First-principles data

## cubic Li<sub>2</sub>Eu (space group Fd-3m)
PET-OMat-S (machine-learned potential) results
min. optical phonon freq. at Γ (imag. as negative): 61.58 cm⁻¹

## tetragonal ScInN<sub>2</sub> (space group P4/mmm)
DFT-PBEsol results
remark: doubtful
static ε<sub>r</sub>: 62.6

## tetragonal La<sub>2</sub>PtO<sub>4</sub> (space group I4/mmm)
MACE-MPA-0 (machine-learned potential) results
E<sub>form</sub>: -2.69 eV per atom

## orthorhombic SnGeO<sub>4</sub> (space group Cmmm), +4.5% axial strain in the [100] direction
DFT-PBEsol results
min. optical phonon freq. at Γ (imag. as negative): 134.0 cm⁻¹

## trigonal InGaSb<sub>2</sub> (space group P3m1), ε<sub>biax</sub> = -3% in the (0001) plane
r2SCAN+rVV10 results
total energy per atom referenced to zero strain: 20.19 meV/atom
average in-plane normal stress (+ tensile, − compressive): -3.559 GPa

## trigonal Sn<sub>2</sub>PtSe<sub>6</sub> (space group P-3m1), +1.2% axial strain in the [11-20] direction
PBE+D3(BJ) results
unit-cell parameter a: 3.821 Å
cell parameter along the c axis: 16.58 Å
mass density: 7.124 g cm⁻³
average nearest-neighbor distance: 2.659 Å
shortest Sn–X distance (X in the first shell): 2.719 Å
maximum distance from Sn to its first-shell neighbors: 2.735 Å

## orthorhombic Au<sub>2</sub>ClBr (space group Amm2)
RPBE results
density of states N(E) averaged over approximately E<sub>F</sub> ± 0.2 eV: 0.184 states/eV per atom
average band velocity magnitude at E<sub>F</sub>: 3.490 10⁵ m/s

## cubic Co<sub>2</sub>P (space group Fm-3m), using the Ir<sub>2</sub>P cell parameters
DFT-PBE results
remark: doubtful
density of states N(E) averaged over approximately E<sub>F</sub> ± 0.2 eV: 0.850 states/eV per atom

## hexagonal WO<sub>3</sub> (space group P6/mmm)
RPBE results
remark: doubtful
hole eff. mass (directional harmonic avg.): 1.867 m0

## rhombohedral Hg<sub>5</sub>S<sub>3</sub>Se<sub>2</sub> (space group R3m)
DFT-r2SCAN results
atomic volume: 27.6 A^3/atom

## tetragonal La<sub>2</sub>FeAlO<sub>6</sub> (space group P4/mmm)
WC results
net spin moment: 0.40 Bohr magnetons per atom

## monoclinic PdNi<sub>7</sub> (space group P2/m)
MEAM (force field) results
remark: without LO-TO splitting
highest Γ-point phonon frequency: 312 cm⁻¹

## TiMoCN (space group P3m1), +1% uniaxial strain along [1-100]
DFT-PBE results
average strain perpendicular to the loading direction: -0.194 %

## trigonal Hf<sub>3</sub>ZrS<sub>4</sub>Se<sub>4</sub> (space group P3m1), ε<sub>biax</sub> = +2.4% in the (0001) plane
HSE06@PBE results
calculated E<sub>g</sub>^dir: 1.565 eV

## orthorhombic RbCoTa<sub>2</sub>O<sub>7</sub> (space group Pmma)
PBE+U results
atomic volume: 16.3 A^3/atom

## tetragonal Sr<sub>2</sub>RuNbO<sub>6</sub> (space group P4/mmm)
DFT-PBEsol results
net spin moment: 0.07 Bohr magnetons per atom

## monoclinic Ga<sub>6</sub>P<sub>4</sub>SbAs (space group Cm), using the In<sub>6</sub>P<sub>4</sub>SbAs cell parameters
PET-OMAD-S+D3(BJ) (machine-learned potential) results
remark: without LO-TO splitting
highest Γ-point phonon frequency: 282 cm⁻¹

## zinc-blende GaN (space group F-43m)
GFN1-xTB (tight binding) results
B<sub>0</sub>: 97 GPa
expt.: GaN (wurtzite, P63mc): bulk modulus 210 GPa (300 K, adiabatic, from the measured elastic constants)

## cubic Mo<sub>2</sub>Co (space group Fm-3m), at 16 GPa
rev-vdW-DF2 results
density of states N(E) averaged over approximately E<sub>F</sub> ± 0.2 eV: 1.183 states/eV per atom

## tetragonal Be<sub>12</sub>Fe (space group I4/mmm)
DFT-PBE results
mass density: 2.584 g cm⁻³
average nearest-neighbor distance: 2.133 Å
unit-cell parameter a: 7.169 Å
cell parameter along the c axis: 4.101 Å
average nearest-neighbor distance at the 20-coordinate Fe site: 2.606 Å
expt.: density 2.446 g/cm³ (X-ray density), a = 7.25 Å (diffraction)

## Co (space group Fm-3m), spins alternating (111) planes
DFT-PBEsol results
remark: doubtful
relative energy (reference: run with ferromagnetic initial moments): 175.1 meV per Co atom

## InGa<sub>5</sub>Te<sub>6</sub>, two-dimensional (2D) nanosheet
r2SCAN+D3(BJ) results
calculated electronic band gap: 1.77 eV

## orthorhombic Mn<sub>2</sub>Fe<sub>5</sub>Pt (space group Amm2)
DFT-PBEsol results
density of states N(E) averaged over approximately E<sub>F</sub> ± 0.2 eV: 1.267 states/eV per atom
degree of spin polarisation around E<sub>F</sub>: 16.75 %
maximum local spin moment: 2.379 Bohr magnetons

## Na2LiF3 (space group P-3m1), +1% biaxial strain in the (0001) plane
PET-OMAD-S (machine-learned potential) results
remark: without LO-TO splitting
highest Γ-point phonon frequency: 483 cm⁻¹